DFT results

PET-OMAD-S (machine-learned potential) run on cubic Li2ZnSi in No. 216 finished: longitudinal sound speed in the polycrystalline material = 5.791 km/s, speed of sound (shear waves, polycrystal) = 3.460 km/s, Debye temperature from elastic constants = 480.9 K
PBEsol+DMFT run on rhombohedral LaNiO3 in No. 167 finished: largest lasting magnetic moment of any d shell in the paramagnetic regime = 0.544 μ_B, largest instantaneous d-shell magnetic moment = 1.345 μ_B, quasi-particle mass in units of the bare band mass = 2.634
PBEsol run on tetragonal RuCoCuAl in No. 99, sheared by +3% between the [001] and [110] axes finished: total magnetic moment per atom = 0.40 μ_B/atom
HSE06 run on rhombohedral InNiF6 in No. 148, AFM, alternating (10-11) planes finished: maximum local spin moment = 0.835 μ_B
MACE-MPA-0 (machine-learned potential) run on tetragonal Cs5AuO2S in No. 123 finished: elastic stiffness coefficient c44 = 5.20 GPa, Poisson's ratio νH in the Hill approximation = 0.313, longitudinal sound speed in the polycrystalline material = 2.678 km/s, speed of sound (shear waves, polycrystal) = 1.398 km/s, Debye temperature from elastic constants = 138.5 K
PBEsol run on tetragonal Ir4Ru5 in No. 139 finished: average volume per atom = 13.7 Å3/atom
HSE06 run on tetragonal LaBiS in No. 129, (001) in-plane biaxial strain of -1.6% (remark: doubtful: the k-mesh, or the interpolation on it, may be too coarse) finished: electronic density of states near the Fermi level (within about 0.2 eV) = 0.081 states/eV per atom
v2-sregTM run on monoclinic Zr3HfSe2Te6 in No. 10, (010) in-plane biaxial strain of +2.4% finished: theoretical E_gap = 0.00 eV
PBEsol run on Hg3Mg5S7Se in P3m1, +1% biaxial strain in the (0001) plane finished: CBM effective mass = 0.13 m0
PET-OMat-S (machine-learned potential) run on trigonal CoAu3Al4 in No. 164 finished: elastic stiffness coefficient c44 = 44.76 GPa, Poisson's ratio νH in the Hill approximation = 0.395
PBEsol run on cubic CoPt3 in No. 221, +1% axial strain in the [001] direction finished: average volume per atom = 14.1 Å3/atom; vs measured: unstrained CoPt3 (Pm-3m): volume = 14.06 Å³/atom (diffraction)
HISS run on tetragonal MnFe4Al3 in No. 123, -1% axial strain in the [001] direction (remark: doubtful: it relaxed to a cell whose proportions differ from the given one's by over 8%) finished: electronic density of states near the Fermi level (within about 0.2 eV) = 0.204 states/eV per atom, spin polarisation of the electronic states near the Fermi level = -5.41 %, maximum local spin moment = 4.194 μ_B, total energy per atom referenced to zero strain = 9.491 meV/atom, σ (uniaxial, tension positive) = 5.680 GPa
HSE06+D3 run on C14H14Cl2N2OHg in P-1 finished: average volume per atom = 11.1 Å3/atom; vs measured: volume = 11.55 Å³/atom (293 K, diffraction)
LDA run on tetragonal Ba4BiTe2I in No. 139 (remark: doubtful: the gap is so narrow that the bands may be inverted) finished: directionally averaged hole effective mass (harmonic mean) = 0.229 m0
PET-MAD-S 1.6 (machine-learned potential) run on hexagonal InAlS3 in No. 194 finished: G_VRH = 32.35 GPa, Young's modulus (Voigt–Reuss–Hill average) = 86.20 GPa, elastic stiffness coefficient c11 = 122.7 GPa, elastic stiffness coefficient c12 = 86.72 GPa, elastic stiffness coefficient c13 = 46.94 GPa, elastic stiffness coefficient c33 = 163.8 GPa
r2SCAN run on tetragonal Ba2FeF6 in No. 139, AFM, alternating (001) planes finished: total magnetic moment per atom = 0.00 μ_B/atom
RPA@r2SCAN run on cubic HfMn4Zn in No. 216 finished: formation energy from the elements = -0.09 eV/atom
PBEsol run on orthorhombic Cs2Rb2TeSe in No. 39 (remark: doubtful: it relaxed to a cell whose proportions differ from the given one's by over 8%) finished: average volume per atom = 48.7 Å3/atom
PBEsol run on tetragonal AuCu2GeTe4 in No. 121, (001) in-plane biaxial strain of +3% finished: theoretical E_gap = 0.00 eV
HLE17 run on orthorhombic NaHS in No. 39, lattice fixed to that of AgHS finished: CBM effective mass = 0.47 m0
r2SCAN run on trigonal BaLa2Se3 in No. 164 finished: lowest Γ-point phonon frequency excluding acoustic modes (imaginary reported as negative) = 73.02 cm^-1
PET-MAD-S 1.6 (machine-learned potential) run on rhombohedral Sr4N2FI in No. 166 finished: elastic stiffness coefficient c44 = 21.03 GPa, Poisson's ratio νH in the Hill approximation = 0.255, longitudinal sound speed in the polycrystalline material = 4.250 km/s, speed of sound (shear waves, polycrystal) = 2.438 km/s, Debye temperature from elastic constants = 283.9 K
LDA run on trigonal Ga2TeSe in No. 164 finished: average volume per atom = 26.2 Å3/atom
rVV10 run on triclinic C6H17SbN2O5 in No. 2 (remark: without LO-TO splitting) finished: ω_max(Γ) = 3137 cm^-1
r2SCAN run on tetragonal LaY3Ag4O4 in No. 107 finished: electronic density of states near the Fermi level (within about 0.4 eV) = 0.203 states/eV per atom
r2SCAN run on TlInB2O6 in R-3 finished: lattice constant a = 4.918 Å, lattice parameter c = 15.81 Å, ρ = 6.573 g/cm3, average distance from each atom to its closest neighbor = 1.546 Å, shortest In–neighbor distance in the first coordination shell = 2.166 Å, largest In–ligand distance in the first coordination shell = 2.166 Å
HSE06 run on orthorhombic MnFeGe in No. 59, (001) in-plane biaxial strain of +1.6% finished: theoretical E_gap = 0.00 eV
PBEsol run on Nb3TiSi2Sn2 in P3m1 finished: elastic stiffness coefficient c33 = 192.4 GPa, elastic stiffness coefficient c44 = 130.3 GPa, Poisson's ratio νH in the Hill approximation = 0.294, longitudinal sound speed in the polycrystalline material = 5.585 km/s, speed of sound (shear waves, polycrystal) = 3.017 km/s, Debye temperature from elastic constants = 378.5 K
TM run on monoclinic Rb2SrCaAsP in No. 6, uniaxially strained by +3% along [100], zero transverse strain finished: theoretical Eg (direct) = 1.226 eV
r2SCAN run on hexagonal YPd2Al3 in No. 191, lattice fixed to that of UPd2Al3 finished: electronic density of states near the Fermi level (within about 0.2 eV) = 0.399 states/eV per atom, G_VRH = 68.44 GPa, Young's modulus (Voigt–Reuss–Hill average) = 171.8 GPa, elastic stiffness coefficient c11 = 195.8 GPa, elastic stiffness coefficient c12 = 66.67 GPa, elastic stiffness coefficient c13 = 72.85 GPa
LDA run on orthorhombic TaV2C2 in No. 36 finished: electronic density of states near the Fermi level (within about 0.2 eV) = 0.455 states/eV per atom
PBEsol+SOC run on rhombohedral CsErS2 in No. 166 finished: maximum local spin moment = 2.601 μ_B, largest orbital moment magnitude on any atom = 3.148 μ_B